Calculations on InAl2P2As (P3m1) (+1.12% shear strain between [1-100] and [11-20]) with PBE+D3(BJ) (remark: doubtful) yield a me* of 0.36 m_e. With rev-vdW-DF2, we obtain for PbGeSSe (Pm) (+2.4% equibiaxial strain in (001)) a computed bandgap of 0.79 eV. With PBE+D4, we obtain for B3N2P (Amm2) a volume of 10.9 Å³ per atom. Calculations on T′-lanthanum copper oxide (uniaxially strained by +1.2% along [110]) with GGA-PBEsol yield a lattice parameter a of 3.982 angstrom, a lattice parameter c of 12.47 angstrom, a volumetric mass density of 6.810 g/cc, a mean NN distance of 2.202 angstrom, a shortest La–neighbor distance in the first coordination shell of 2.360 angstrom and a d_max from La to its first coordination shell of 2.360 angstrom. When unstrained La2CuO4 (Cmce) is measured, the density is 7.03 g/cm³ (single crystal, annealed in N2). When unstrained La2CuO4 (K2NiF4 type, I4/mmm) is measured, a = 3.79, c = 13.19 Å (oxygen excess delta, non-superconducting). Calculations on In3La3TlGa2 (P-6) with PET-OMAD-S (machine-learned potential) yield a volume of 25.7 Å³ per atom. Calculations on Ga3PAs2 (Cc) (+0.75% equibiaxial strain in (010)) with PET-OMat-S+D3(BJ) (machine-learned potential) yield a total energy per atom referenced to zero strain of 1.215 meV/atom and an average of the two in-plane principal stresses (tension taken as positive) of 1.140 GPa. With GGA-PBE, we obtain for GeSiC2 (P3m1) (-1% equibiaxial strain in (0001)) a total energy per atom referenced to zero strain of 3.830 meV/atom and an average of the two in-plane principal stresses (tension taken as positive) of -5.423 GPa. Calculations on ScN (scandium(III) nitride) (Fm-3m) (keeping the InN lattice) with LDA yield a bulk modulus B of 130 GPa. Measurements on ScN (Fm-3m) find a bulk modulus of 221 GPa (powder, synchrotron XRD in a diamond anvil cell to 53.9 GPa). Calculations on a sheet of WSe2 with r²SCAN yield a lowest zone-centre optic mode frequency (negative when imaginary) of 173.3 cm⁻¹. Calculations on Sn2GeSiO8 (C2) with SevenNet-0 (machine-learned potential) yield a ΔHf of -1.81 eV/atom. With GGA-PBE, we obtain for CrFePtNi (P4mm) a magnetization M of 0.90 μB/atom. With SevenNet-l3i5 (machine-learned potential), we obtain for delta-WN (P-6m2) (+1.6% biaxial strain in the (0001) plane, other dimensions held) a total energy per atom referenced to zero strain of 14.56 meV/atom and an average of the two in-plane principal stresses (tension taken as positive) of 13.62 GPa. Calculations on InGa3Te4 (P3m1) with SCAN yield a computed lowest direct bandgap of 0.451 eV. Calculations on GaScN2 (P-4m2) with GGA-PBEsol yield a volumetric mass density of 4.625 g/cc, a mean NN distance of 2.005 angstrom, a lattice parameter a of 3.310 angstrom, a lattice parameter c of 4.676 angstrom and a smallest separation between any gallium atom and another atom of 1.983 angstrom. With GGA-PBEsol, we obtain for CuBS2 (I-42d) (+1.2% equibiaxial strain in (001)) a computed bandgap of 1.53 eV. In experiments on CuBS2 (I-42d), the optical gap is 3.61 eV (at an unstated temperature, by diffuse reflectance, on a powder). Calculations on MgAl (P4/mmm) with vdW-DF-cx yield a DOS within ~0.2 eV of EF of 0.401 states/eV per atom and a mean carrier speed at the Fermi energy of 11.66 10⁵ m/s.